crystal; space group; functional; remark; bulk modulus [GPa]; experimental value
Cl4 Cs1 O1 Ta1; C2, No. 5; DFT (PBEsol); -; 11; -
As1 C2 Hf4 In1; P-6m2, No. 187; DFT (PBEsol); -; 153; -
Ag1 Cu1 Zr2; P4/mmm, No. 123; SOGGA; -; 121; -
O1 Se5 Ti6; P-62m, No. 189; DFT (PBEsol); -; 139; -
Au2 K1; Imma, No. 74; PET-OMAD-S (machine-learned potential); -; 51; -
F2 O3 Sr4; C2/m, No. 12; PET-OMAD-S (machine-learned potential); -; 65; -
Cr1 Ta3 V1 W1; Imm2, No. 44; DFT (PBEsol); -; 228; -
In2GeSTe2; P3m1; PET-OMat-S (machine-learned potential); -; 36; -
CuInSiO4; Imma; MACE-MPA-0 (machine-learned potential); -; 126; -
ordered Hg₀.₂₅Zn₀.₇₅S₀.₅Se₀.₅; Amm2, No. 38; DFT (PBEsol); -; 66; -
LaH2I; P-3m1; PET-MAD-S 1.6+D3(BJ) (machine-learned potential); -; 30; -
Ga5 P3 Se3; Pmm2, No. 25; PET-OMAD-S (machine-learned potential); -; 53; -
Rb2LaBiTe3S; Pm; PET-OMAD-S (machine-learned potential); -; 26; -
ordered Hg₀.₁₂₅Zn₀.₈₇₅S₀.₇₅Te₀.₂₅; P3m1, No. 156; Stillinger-Weber (force field); -; 101; -
Ga3Al2N4As; Cm; SevenNet-l3i5 (machine-learned potential); -; 125; -
NbAs (niobium arsenide); I4₁md, No. 109; r2SCAN meta-GGA; -; 172; bulk modulus = 180 GPa (tetragonal, high-pressure XRD)
Ag1 Fr2 I6 Mo1; Fm-3m, No. 225; optPBE-vdW; -; 21; -
Au1 Ba2 Ir1 N1; P4/mmm, No. 123; DFT (PBEsol); -; 73; -
Al1 Ca1 Ge2 In1; P3m1, No. 156; DFT (PBEsol); -; 55; -
IrRhZnSn; F-43m; PET-MAD-S 1.6 (machine-learned potential); -; 175; -
ordered Ca₀.₅Ba₀.₅TiO₃; Amm2, No. 38; DFT (PBEsol); doubtful: two programs disagree under PBEsol; 103; -
H1 I1 O1 Th1; R-3m, No. 166; rVV10; -; 47; -
Ag1 Au1 Ba1 Se2; Cmme, No. 67; DFT (PBEsol); -; 55; -
Cd1 Cu2 Ge1 S2 Te2; Fmm2, No. 42; SevenNet-l3i5 (machine-learned potential); -; 57; -